Simulation summary

formula	space group	system	method	remark	result	experimental value
Mg3Hg3Se4Te2	P3m1	-	PET-OMAD-S+D3(BJ) (machine-learned potential)	without LO-TO splitting	highest phonon wavenumber at q = 0 (without LO–TO splitting) 312 cm-1	-
C4H4Cl2HgN2	C2/c	-	rVV10	-	V/N 13.2 A^3/atom	-
CsKCa2Bi2	P4mm	-	DFT (LDA)	-	computed bandgap energy 0.87 eV	-
Ge6Se5Te	C2/m	-3% isotropic strain within the (010) plane	DFT-r2SCAN	doubtful	shortest Ge–neighbor distance in the first coordination shell 2.627 Å; longest Ge bond length in the first coordination shell 3.002 Å	-
MnNi5Fe2	I4/mmm	-3% isotropic strain within the (001) plane	DFT-PBEsol	-	density of states within about 0.2 eV of the Fermi energy 0.963 states/eV per atom; spin polarization P close to the Fermi level -8.69 %; highest spin moment of any atom 3.052 μB; mean in-plane stress σ∥ (positive = tensile) -9.390 GPa	-
MgBeZn2Te4	P3m1	-	DFT-PBEsol	-	ΔEf -0.44 eV per atom	-
LaAgW2O8	I-4	+0.5% uniaxial strain along [110]	DFT-PBEsol	-	computed minimum direct band gap 2.765 eV	-
Ni2AgCuIn8	P422	-	DFT-r2SCAN	-	computed bandgap energy 0.00 eV	-
C11H15CuCl2N2O2	P1	-	DFT (LDA)	doubtful	effective mass of electrons 5.69 m0	-
MgMoN2	P63/mmc	+0.5% uniaxial strain along [11-20]	GLLB-SC	-	effective mass of electrons 0.57 m0	-
Ni3Ga	I4/mmm	-	PET-OMat-S (machine-learned potential)	-	elastic constant C44 110.4 GPa; Poisson's ratio (Hill) 0.328; polycrystalline P-wave velocity 5.536 km s⁻¹; vt (polycrystal) 2.798 km s⁻¹; Debye characteristic temperature from elastic data 414.8 K	-
Ti2ZrSe2Te4	P3m1	-	rVV10	-	ΔEf -0.69 eV per atom	-
Pt4AuNi5	P4/mmm	spins ferromagnetic	DFT-PBEsol	-	net magnetization 0.45 μ_B/atom	-
HgCl2	Pnma	+1.5% biaxial strain in the (100) plane	HSE06+D3	doubtful: two programs disagree under rev-vdW-DF2	b 6.268 Å	HgCl2 (Pnma): a = 12.776, b = 5.986, c = 4.333 Å (on the paper's own axes)
Pb3MgSe4	I4/mmm	-	GW (G0W0@r2SCAN)	-	computed minimum direct band gap 1.010 eV; median optical excitation energy 3.492 eV	-
TiPt3Cu2	Cmmm	-	DFT-PBEsol	without LO-TO splitting	highest phonon wavenumber at q = 0 (without LO–TO splitting) 247 cm-1	-
Sr2LaTaO6	C2/m	-2% biaxial strain in the (001) plane	DFT-HSE06	-	V/N 14.8 A^3/atom	-
ZnTi2Te4	C2/m	-	PET-OMat-S (machine-learned potential)	-	V/N 25.2 A^3/atom	-
Ba3FeNb2O9	P-3m1	-	r2SCAN+rVV10	doubtful: it includes the strain energy of another functional's geometry	ΔEf -3.06 eV per atom	-
Na3RuF7	Cm	-	TASK	-	computed bandgap energy 0.75 eV	-
thortveitite-type Zn2V2O7	-	shear strain of +5.4% between the [010] and [100] directions	DFT-PBEsol	doubtful: it relaxed to a cell whose proportions differ from the given one's by over 8%	effective mass of electrons 1.38 m0	-
Ga4AlAsP4	Imm2	-	rSCAN	-	computed bandgap energy 1.74 eV	-
BaCuO2	Cmmm	-0.8% strain applied along the [010] axis	DFT-r2SCAN	-	strain energy 0.703 meV/atom; uniaxial stress σ (positive in tension) -1.847 GPa	-
HfFe4Zr	F-43m	-	DFT-r2SCAN	-	density of states within about 0.2 eV of the Fermi energy 0.530 states/eV per atom; spin polarization P close to the Fermi level 4.46 %; GH 90.78 GPa; Young's modulus (Voigt–Reuss–Hill average) 224.9 GPa; elastic constant C11 244.8 GPa; elastic constant C12 92.72 GPa	-